compound & space group & case & method & atomic volume [Å3/atom] & experimental value \\
\hline
ScRhPt2 & P4/mmm & +1% [100] uniaxial strain & optB88-vdW & 16 & - \\
Ta$_{2}$W$_{2}$Ru & C2/m & - & HSE03+SOC & 16 & - \\
Cs$_{2}$NaRhI$_{4}$Br$_{2}$ & C2/m & - & MACE-MPA-0+D3(BJ) (machine-learned potential) & 38 & - \\
GaAlO2 & R-3m & - & PET-MAD-S 1.6 (machine-learned potential) & 10 & - \\
RbYF$_{4}$ & P4/mmm & - & DFT (LDA) & 15 & - \\
Sc$_{3}$Cu$_{2}$Zn & P4/mmm & uniaxial strain ∥ [110]: -0.5% & r²SCAN+D3(BJ)-ATM & 17 & - \\
1T-platinum disulfide & P$\bar{3}$m1 & under an applied pressure of 3 GPa & SCAN+rVV10 & 17 & PtS2 (P-3m1) at ambient pressure: volume 18.26 Å³/atom (diffraction) \\
Ta$_{3}$AlC$_{2}$ MAX phase & - & uniaxial strain ∥ [0001]: +0.5% & DFT-PBEsol & 13 & unstrained Ta3AlC2 (P63/mmc): volume 13.18 Å³/atom (293 K, diffraction) \\